Simulation summary

| Formula | Space group | System | measured | Theory | Remark | Result |
|---|---|---|---|---|---|---|
| Sr2Pt2In | C2/c | - | - | r2SCAN+rVV10 | - | net spin moment 0.00 Bohr magnetons per atom |
| Fe6AlGe | R-3m | (0001) facet | - | r2SCAN | - | surface formation energy 1.82 J m-2 |
| La4Ir2I3 | P-3m1 | - | - | r2SCAN+rVV10 | - | net spin moment 0.00 Bohr magnetons per atom |
| AgInSnS4 | Imma | (1 0 3) facet | - | r2SCAN+rVV10 | perhaps lowered by a distortion | surface formation energy 0.59 J m-2 |
| ZrGa3 | I4/mmm | (0 0 1) facet | - | RPBE | - | RPBE-calculated adsorption energy E_ads for CO -1.28 eV |
| LaYbSe3 | Cmcm | (1 3 1) facet | - | r2SCAN+rVV10 | - | surface formation energy 0.73 J m-2 |
| La4Au2O | Fd-3m | - | - | r2SCAN | - | net spin moment 0.00 Bohr magnetons per atom |
| zircon-type ZrSiO4 | - | - | volume 10.99 Å³/atom (diffraction) | r2SCAN+rVV10 | - | cell volume per atom 10.9 Å³ per atom |
| beta-Rh2As | - | - | - | HSE06 | - | theoretical energy gap 0.00 eV |
| N-diniobium pentoxide | C2/m | - | Nb2O5 (orthorhombic, Pbam): band gap 3.5 eV; Nb2O5 (phase not stated): band gap 3.4 eV (approximate) | HSE06 | - | theoretical smallest direct gap 3.48 eV; theoretical energy gap including spin-orbit interaction 3.04 eV |
| Nb5Mo | C2/m | (110) surface | - | r2SCAN | - | surface formation energy 2.64 J m-2 |
| Bi8PtSi7O28 | P1 | - | - | r2SCAN | the magnetic order is undecided | maximum local magnetic moment 0.58 Bohr magnetons; spontaneous magnetization 0.04 T; energy gain of the FM state over the most stable alternative spin configuration 0.0 meV per magnetic atom |